First-principles data

Compound	Space group	Case	measured	Theory	Remark	Result
Al2Se2Te	R3m	-	-	DFT (LDA)	-	lowest optical phonon at the zone centre (negative if imaginary) -66.18 cm⁻¹
magnesium chromate(VI)	Cmcm	+1% uniaxial deformation along [001]	-	DFT-PBEsol	-	hole mass (harmonic mean over directions) 2.057 m_e; energy relative to the unstrained cell 0.185 meV/atom; uniaxial stress, positive in tension 0.811 GPa
GaN3ScY	I4mm	-	-	GW (G0W0 from PBE)	-	theoretical smallest direct gap 1.334 eV
Au4P3Pb2Sb	Cm	+2% uniaxial deformation along [100]	-	DFT-PBEsol	-	volume 23 Å³ per atom
NiPtTe2	P-3m1	-	-	PET-OMat-S (machine-learned potential)	-	shear modulus (Hill average) 25.66 GPa; Young's modulus (Hill average) 71.09 GPa; elastic constant C11 142.2 GPa; elastic constant C12 89.11 GPa; elastic constant C13 74.90 GPa; elastic constant C33 165.0 GPa
ordered Zr0.5Hf0.5Cu	Pmma	-	-	DFT-PBE	-	longest distance from Hf to its first shell of neighbours 3.308 Å
GeSeSnTe	R3m	-	-	DFT (LDA)	-	elastic constant C33 55.81 GPa; elastic constant C44 40.07 GPa; Poisson's ratio (Hill average) 0.225; longitudinal speed of sound in a polycrystal 3.700 km/s; transverse speed of sound in a polycrystal 2.203 km/s; elastic Debye temperature 245.2 K
HfO4Ta	I41/a	-	-	MACE-MPA-0 (machine-learned potential)	-	lowest optical phonon at the zone centre (negative if imaginary) -77.51 cm⁻¹
rock-salt baria	Fm-3m	under 1 GPa pressure	BaO (Fm-3m) at ambient pressure: band gap = 4.2 eV (single crystal)	PBE+SOC	-	theoretical band gap 2.0 eV
BiCuNiSn	Pmm2	-	-	DFT-PBE	-	density 9.461 g/cm³; mean distance to the nearest neighbour 2.603 Å; lattice constant a 4.183 Å; lattice constant b 5.196 Å; lattice constant c 7.267 Å; mean distance from the Ni site to its 8 nearest neighbours 2.668 Å
Ag2PSe	R-3m	-	-	DFT-PBEsol	-	density of states within about 0.2 eV of the Fermi level 0.499 states/eV per atom; mean Fermi velocity 7.260 10⁵ m/s
CSeZn3	Pmmm	-	-	rSCAN	doubtful: it includes the strain energy of another functional's geometry	energy of formation 0.2 eV per atom
C3Hf4N	R-3m	-	-	DFT-PBE	-	density 12.83 g/cm³; mean distance to the nearest neighbour 2.286 Å; lattice constant a 3.272 Å; lattice constant c 31.99 Å; mean distance from the Hf site to its 6 nearest neighbours 2.312 Å
AgLiNbZr	Pmm2	biaxial ε∥ = +1%, (100) plane	-	DFT-r2SCAN	doubtful	energy relative to the unstrained cell 1.638 meV/atom
TaMoS3Se	P3m1	+1% biaxial strain in the (0001) plane, other dimensions held	-	r2SCAN+D3(BJ)	-	mean distance to the nearest neighbour 2.463 Å; shortest distance from S to its first shell of neighbours 2.424 Å; longest distance from S to its first shell of neighbours 2.467 Å
Cu2LiNi	P4/mmm	-	-	DFT-PBEsol	-	theoretical band gap 0.0 eV
HfS4W	P-6m2	+1.6% (0001) biaxial strain, out-of-plane dimension fixed	-	rev-vdW-DF2	-	energy relative to the unstrained cell 7.103 meV/atom; mean in-plane stress, positive in tension 3.675 GPa
Ag2CuSn	Pmn21	under 15 GPa pressure	-	DFT (LDA)	-	density of states within about 0.2 eV of the Fermi level 0.228 states/eV per atom
CoNiRuSi6	P3m1	-	-	vdW-DF	doubtful: it includes the strain energy of another functional's geometry	energy of formation -0.1 eV per atom
Ag4Cl3F	P4/mmm	-	-	rSCAN	-	theoretical smallest direct gap 2.467 eV
gadolinium oxyselenide	I4/mmm	-	-	MACE-MPA-0+D3(BJ) (machine-learned potential)	-	lowest optical phonon at the zone centre (negative if imaginary) 72.71 cm⁻¹
HfNb3Si3Ge	Pm	-0.5% uniaxial strain along [010]	-	DFT-PBEsol	-	density of states within about 0.2 eV of the Fermi level 0.552 states/eV per atom; energy relative to the unstrained cell 0.196 meV/atom; uniaxial stress, positive in tension -0.821 GPa
GeS4Sb2	-	two-dimensional structure, in-plane εxx = εyy = +1%	-	SCAN	doubtful: the gap is so narrow that the bands may be crossed or inverted	theoretical smallest direct gap 0.441 eV
MgMo4Al	C2/m	+2.4% biaxial strain in the (001) plane, other dimensions held	-	DFT-PBEsol	-	density of states within about 0.2 eV of the Fermi level 0.747 states/eV per atom; energy relative to the unstrained cell 18.90 meV/atom; mean in-plane stress, positive in tension 7.917 GPa
GeNbSiTi	Pmmm	-	-	DFT-PBE	-	lattice constant a 3.639 Å; lattice constant b 3.800 Å; lattice constant c 4.625 Å; density 6.269 g/cm³; mean distance to the nearest neighbour 2.631 Å; shortest distance from Ti to its first shell of neighbours 2.631 Å
beta-trisilicon tetranitride	-	biaxial ε∥ = -2.25%, (10-10) plane	unstrained Si3N4 (γ, spinel, Fd-3m): band gap = 5.05 eV	WC	-	theoretical smallest direct gap 4.611 eV
ordered Cd0.4Zn0.6S	R3m	biaxial ε∥ = +1.2%, (0001) plane	-	DFT-PBE	-	volume 23 Å³ per atom
rock-salt indium mononitride	Fm-3m	-	InN (P63mc): volume = 15.39 Å³/atom (diffraction)	DFT-PBEsol	-	volume 13 Å³ per atom
BaMoO3	Cmcm	-	-	DFT-PBEsol	-	density of states within about 0.2 eV of the Fermi level 0.383 states/eV per atom; spin polarisation near the Fermi level 12.58 %; largest spin moment on one atom 1.037 μB
Ir2PtSi4Ti	Pm	-	-	DFT-PBEsol	-	mean distance from the Pt site to its 6 nearest neighbours 2.503 Å
Mg4O7Zn3	R-3m	biaxial ε∥ = -1.2%, (0001) plane	-	r2SCAN+D4	-	theoretical band gap 2.7 eV
Al5InP6	P3m1	-	-	RPBE	-	volume 22 Å³ per atom